Formula & Space group & Case & Theory & Result & experiment \\
\hline
rock-salt ScAs & Fm-3m & - & DFT (r2SCAN) & formation energy -1.59 eV/atom & formation enthalpy -268 kJ/mol (298 K, thermochemical tables) \\
samarium orthoantimonate & P2$_1$/c, #14 & - & DFT (r2SCAN) & ρ 7.14 g cm⁻³; formation energy ΔE$_{cp}$ relative to the most competing phases -64 meV atom⁻¹ & - \\
Ni3Bi2S2 & C2/m & (001) surface, no spin & r2SCAN+rVV10 & surface energy per unit area 0.44 J/m^2 & - \\
MnSb$_3$ & Im-3, #204 & - & DFT (r2SCAN) & ρ 6.82 g cm⁻³; cohesive energy (E$_{coh}$) 2.71 eV/atom & - \\
Mn$_2$Os$_7$ & P-3m1, #164 & - & DFT (r2SCAN) & mean atomic volume 13.8 Å³/atom & - \\
FeIn(BO3)2 & R-3 & - & hybrid DFT (HSE06) & calculated smallest direct gap 3.73 eV; bandgap calculated with spin–orbit coupling (SOC) 3.72 eV & - \\
Pt$_2$ZnAl & P4/mmm, #123 & - & DFT (r2SCAN) & ρ 14.06 g cm⁻³; formation energy ΔE$_{cp}$ relative to the most competing phases 15 meV atom⁻¹; cohesive energy (E$_{coh}$) 4.96 eV/atom; total DOS at the Fermi energy 0.22 per eV per atom & - \\
β-gallium monoselenide & P6$_3$/mmc, #194 & - & hybrid DFT (HSE06) & calculated band-gap energy 1.66 eV & band gap 2.0 eV \\
InNb$_3$O$_9$ & Cc, #9 & - & hybrid DFT (HSE06) & calculated smallest direct gap 3.80 eV & - \\
K$_2$Cu$_2$SnTe$_4$ & Fmm2, #42 & - & hybrid DFT (HSE06) & calculated smallest direct gap 0.84 eV; bandgap calculated with spin–orbit coupling (SOC) 0.69 eV & - \\
GdCo$_3$B$_2$ & P6/mmm, #191 & (20-21) surface & DFT (r2SCAN) & workfunction 3.66 eV & - \\
cuspidine-type Nd$_4$Ga$_2$O$_9$ & - & - & DFT (r2SCAN) & shear modulus 54 GPa; elastic modulus 140 GPa & - \\
Sc$_4$ZnGa$_3$ & R-3m, #166 & He interstitial ($\mathrm{He_{i}}$) & DFT (r2SCAN) & change in total magnetic moment of the cell on adding one He atom 0.00 Bohr magnetons & - \\
CaAl$_5$ & P6/mmm, #191 & (0001) surface & r2SCAN+rVV10 & surface energy per unit area 1.00 J/m^2 & - \\
Ta$_3$TeI$_6$Br & P3m1, #156 & - & HSE06+D3 & magnetic moment per atom 0.00 μB per atom & - \\
La3GaSe6 & Cmc21 & (111) surface & DFT (r2SCAN) & surface energy per unit area 0.55 J/m^2 & - \\
In$_2$TeSe$_4$ & I4/m, #87 & - & DFT (r2SCAN) & electronic dielectric permittivity ε$_{el}$ (r2SCAN meta-GGA) 9.05 & - \\
InSI & Pmmn & - & r2SCAN+rVV10 & formation energy -0.69 eV/atom & - \\
olivine-type magnesium thioaluminate & - & - & a hybrid's calculation of manganese's light (HSE06 ΔSCF on r2SCAN+U's structure, scaled to measurement) & E$_{em}$(Mn²⁺) 1.754 eV & - \\
Ta2WB2 & P4/mbm & (211) surface & DFT (r2SCAN) & workfunction 4.25 eV & - \\
Hf$_2$TiO$_6$ & P2$_1$/c, #14 & - & DD-r2SCANH with spin-orbit coupling & calculated band-gap energy 5.42 eV & - \\
La$_6$TaO$_{12}$ & R-3, #148 & - & DFT (r2SCAN) & formation energy -3.53 eV/atom & - \\
La$_{11}$Au$_{12}$Bi$_{16}$As & P1, #1 & - & DFT-PBEsol & shear modulus 35 GPa; elastic modulus 90 GPa & - \\
Zr3Ge & P42/n & - & DFT (r2SCAN) & bulk modulus 116 GPa & - \\